| Formula | Symmetry | System | Method | Remark | ω_max(Γ) [cm^-1] | experiment |
|---|---|---|---|---|---|---|
| ordered Si₀.₅Ge₀.₅ | No. 166 | uniaxially strained by +2% along [112̄0], zero transverse strain | GFN1-xTB (tight binding) | without LO-TO splitting | 379 | Si0.5Ge0.5 (diamond-type random alloy, Fd-3m): highest zone-centre phonon = 490 cm⁻¹ (film, 300 K, Raman scattering) |